Computed values

[GGA-PBEsol] Cu2HgS2SiTe2 (space group Fmm2): atomic volume = 23.0 Å³/atom
[PET-MAD-S 1.6 (machine-learned potential)] ZnPb3S3Se (space group Pmmm): atomic volume = 25.0 Å³/atom
[GGA-PBEsol] post-perovskite Mn2O3 (space group Cmcm): atomic volume = 9.1 Å³/atom; vs measured: Mn2O3 (Ia-3): volume = 10.44 Å³/atom (diffraction)
[r²SCAN] CuSbSn (space group F-43m): atomic volume = 23.1 Å³/atom